Calculations on YCoP [P63/mmc] with DFT-r2SCAN yield a density of electronic states at εF of 0.57 per eV per atom.

With r2SCAN+rVV10, we obtain for Ac2CdN2Br2 [C2/m] a mean net atomic charge of Cd from Bader analysis of 0.85 e, a mean net atomic charge of Ac from Bader analysis of 2.06 e, a mean net atomic charge of N from Bader analysis of -1.68 e and a mean net atomic charge of Br from Bader analysis of -0.80 e.

With DFT-r2SCAN, we obtain for MnCoRhZn [F-43m] a colour parameter L* of 80, a colour parameter a* of 1, a b* of 3 and a C*ab of 3.

With DFT-r2SCAN, we obtain for YHfIn [P4/nmm] a maximum sphere-projected spin moment of 0.40 μB.

Calculations on LaIn2Ge2 [P-3m1] with DFT-r2SCAN yield a K0 of 59 GPa.

With r2SCAN+rVV10, we obtain for C24H24BN [I-42m] a m* of holes parallel to the (001) plane of 17 m₀ and a hole effective mass along c of 11 m₀.

With r2SCAN+rVV10, we obtain for Rb2Rh2USe6 [C2/m] a NN Rh–Se separation of 2.52 Å, a NN U–Se separation of 2.81 Å and a NN Rb–Se separation of 3.36 Å.

With r2SCAN+rVV10, we obtain for Cs6Ho21S34Cl [C2/m] a volume of 26.9 Å³ per atom. Experiment gives Cs6Ho21S34Cl (C2/m) a volume of 27.30 Å³/atom (293 K, diffraction).

With r2SCAN+U, we obtain for Ca3LaV4O12 [Pm] a maximum sphere-projected spin moment of 0.96 μB, an average spin splitting within 1 eV below the valence band maximum of 0.004 eV, an avg. spin splitting (CBM to CBM + 1 eV) of 0.003 eV and an energy of the lowest competing magnetic order relative to the lowest altermagnetic order of 12 meV per magnetic atom.

Calculations on KCuIF [P3m1] with r2SCAN+rVV10 yield a volume of 23.8 Å³ per atom.

Calculations on Ra2LuCmO6 [Fm-3m] with DFT-r2SCAN yield a volume of 16.5 Å³ per atom.

With DFT-r2SCAN, we obtain for ScMgZn10 [Pmmm] an optical dielectric constant (real part, 633 nm) of -0.64 and an ε2 at 633 nm of 27.